CrFI2 [Immm]
functional: rev-vdW-DF2
calculated VBM–CBM gap: 0.00 eV

ordered Sn0.75Si0.25O2 [I-42m]
functional: PBEsol
calculated VBM–CBM gap: 1.28 eV

ordered Cs0.5K2.5As [P3m1], in the CsK5P2 lattice
functional: revPBE0
calculated VBM–CBM gap: 1.41 eV

SnAl2BaO6 [P4/mmm]
functional: optB88-vdW
calculated VBM–CBM gap: 0.00 eV

Ge2C3 [Imma]
functional: r²SCAN+D3(BJ)-ATM
calculated VBM–CBM gap: 0.00 eV

TiFe4Si3 [P4/mmm], -2% isotropic strain within the (001) plane
functional: HSE06
calculated VBM–CBM gap: 1.04 eV

MgPb3Se2Te2 [Cmm2]
functional: r²SCAN0
calculated VBM–CBM gap: 1.74 eV

Zn2SnTe3 [P-3m1]
functional: HSE06
calculated VBM–CBM gap: 0.00 eV

NaLiV2Se3S [C2/m], -1.5% biaxial strain in the (001) plane
functional: evGW0@r²SCAN
calculated VBM–CBM gap: 0.78 eV

Ni2CoTi [P4/mmm], +2% isotropic strain within the (001) plane
functional: mBEEF
calculated VBM–CBM gap: 0.00 eV

TeAsI [P21/m]
functional: HSE06+D3
calculated VBM–CBM gap: 1.31 eV

Ag2TlRbTe2 [P-3m1], ordering with P-3m1 symmetry, 25% of pairs unlike
functional: mTASK
calculated VBM–CBM gap: 1.26 eV

MnMg2Cl6 [C2/m], spin-restricted
functional: r2SCAN
calculated VBM–CBM gap: 0.00 eV

ScKTe4 [P4/nbm], in the KGdTe4 lattice
functional: PBEsol
calculated VBM–CBM gap: 0.00 eV

Bi2Se2Te [R3m]
functional: evGW0@r²SCAN
calculated VBM–CBM gap: 0.78 eV
experimental value: Bi2Se2Te (alloy, R-3m): band gap = 0.25 eV (ARPES at 10-80 K)

CuPt5 [P-62m]
functional: optB88-vdW
calculated VBM–CBM gap: 0.00 eV